compound & space group & case & expt. & theory & average volume per atom [A^3/atom] \\
\hline
RuCu7 & Fm-3m & - & - & PBEsol & 11.7 \\
Li2ScGaSe4 & I-4 & - & - & AM05 & 25.3 \\
rhombohedral GaAlBaB$_{2}$O$_{7}$ & R3 & +1.2% uniaxial strain parallel to [11-20] & - & PET-OMat-S (machine-learned potential) & 15.8 \\
Mg2Sc2Ni & Fmmm & - & - & HSE06 & 20.3 \\
tetragonal Ni$_{2}$AuAl intermetallic & P4/mmm & - & - & rSCAN & 12.7 \\
monoclinic ordered In$_{0.25}$Ga$_{0.25}$Al$_{0.5}$N & C2/m & at 2.5 gigapascals & - & r2SCAN & 9.6 \\
orthorhombic Li$_{2}$GeSe$_{3}$ & Imm2 & - & - & r2SCAN & 23.6 \\
tetragonal CsNaCdSe$_{2}$ (cesium sodium cadmium selenide) & I-4m2 & - & - & PET-OMAD-S (machine-learned potential) & 29.6 \\
tetragonal lead indium tantalate & P4/mmm & - & - & HSE06 & 13.8 \\
tetragonal Pt$_{5}$Li intermetallic & P4/mmm & - & - & MS1 & 14.3 \\
trigonal ordered Al$_{0.125}$In$_{0.75}$Ga$_{0.125}$N & P3m1 & - & - & r2SCAN & 14.4 \\
AlNbO4 & I-4m2 & -2% biaxial strain in the (001) plane & - & PET-OMat-S (machine-learned potential) & 11.7 \\
tetragonal Be$_{4}$CdS$_{4}$Se & I-4m2 & - & - & PBEsol & 16.5 \\
CsKLi2ZrTe4 & P2 & - & - & MS1 & 38.1 \\
tetragonal ZnFe$_{7}$N$_{2}$ (zinc iron nitride) & I4/mmm & - & - & HSE06 & 11.5 \\
hexagonal ZrNiSi (zirconium nickel silicide) & P-62m & - & - & mBEEF & 14.7 \\
AgCuGa2Te2S2 & C2 & - & - & PBEsol & 23.5 \\
monoclinic AgPb$_{2}$Br$_{5}$ (silver lead bromide) & C2/c & at 1 gigapascals & AgPb2Br5 (C2/c) at ambient pressure: volume = 29.22 Å³/atom (diffraction) & r2SCAN & 28.9 \\
AlB2-type hafnium diboride & P6/mmm & biaxial ε$_{∥}$ = +2.25%, (10-10) plane & unstrained HfB2 (P6/mmm): volume = 9.90 Å³/atom (diffraction) & r2SCAN & 10.3 \\
tetragonal PbCa$_{4}$TeSe$_{4}$ & I4/m & - & - & r2SCAN & 28.2 \\
rhombohedral Ba$_{2}$CaSi$_{6}$ (barium calcium silicide) & R-3 & - & - & r2SCAN & 24.4 \\
rhombohedral MgYCu$_{3}$Ag intermetallic & R3m & - & - & PET-OMAD-S (machine-learned potential) & 16.2 \\
Ti4MoAl & P4/mmm & - & - & PBEsol & 15.9 \\
orthorhombic Ba$_{2}$BiInS$_{5}$ (barium bismuth indium sulfide) & Cmc2$_{1}$ & - & volume = 27.36 Å³/atom (293 K, diffraction) & HSE06 & 27.6 \\